Compound	Space group	Functional	Result	measured
Li2O2	Pnma	HSE06	theoretical minimum direct energy gap 5.30 eV; theoretical band gap with SOC 4.29 eV	Li2O2 (P63/mmc): optical gap = 3.0 eV (powder, 295 K, UV/Vis diffuse reflectance)
Zn2GeF8	C2/m	HSE06	theoretical minimum direct energy gap 6.88 eV; theoretical band gap with SOC 6.38 eV	-
TlBa2Cu2CmO7	Pmm2, orthorhombic	r2SCAN	theoretical minimum direct energy gap 0.43 eV	-
AgBS2	C2/c, monoclinic	HSE06	theoretical minimum direct energy gap 2.77 eV; theoretical band gap with SOC 2.39 eV	-
CsRb3Na2I6	C2/m, monoclinic	r2SCAN+rVV10	theoretical minimum direct energy gap 4.18 eV; theoretical band gap with SOC 3.87 eV	-
Na6FeBr6Cl2	Fm-3m, cubic	HSE06	theoretical minimum direct energy gap 3.89 eV	-
Gd2W3O12 (gadolinium tungstate)	Pbcn, orthorhombic	HSE06	theoretical minimum direct energy gap 6.23 eV; theoretical band gap with SOC 6.15 eV	-
Sr3Cu2Cd2P4	P-3m1	HSE06	theoretical minimum direct energy gap 1.25 eV; theoretical band gap with SOC 0.94 eV	-
Sr2YCu2CrO8	P4/mmm, tetragonal	HSE06	theoretical minimum direct energy gap 0.43 eV	-
TaIrCuAl	F-43m, cubic	HSE06	theoretical minimum direct energy gap 1.69 eV; theoretical band gap with SOC 0.73 eV; theoretical smallest direct gap including spin–orbit coupling (SOC) 1.51 eV	-
Ca3Sc2(SeO3)6	R-3c, rhombohedral	HSE06	theoretical minimum direct energy gap 5.38 eV; theoretical band gap with SOC 5.38 eV	-
LaPaSi2O8	I-4m2, tetragonal	r2SCAN	theoretical minimum direct energy gap 3.20 eV; theoretical band gap with SOC 2.97 eV	-
Ac2IrO6	P2_1/c, monoclinic	HSE06	theoretical minimum direct energy gap 2.04 eV	-
beta-TeO2	Pbca	HSE06	theoretical minimum direct energy gap 3.87 eV; theoretical band gap with SOC 3.75 eV; theoretical smallest direct gap including spin–orbit coupling (SOC) 3.81 eV	optical gap = 3.7 eV (optical absorption)
Cs2Fe2Br7	Cm, monoclinic	HSE06	theoretical minimum direct energy gap 2.12 eV	-
Ba2Mn(HPO4)2(H2PO4)2	P21/c	HSE06	theoretical minimum direct energy gap 5.90 eV	-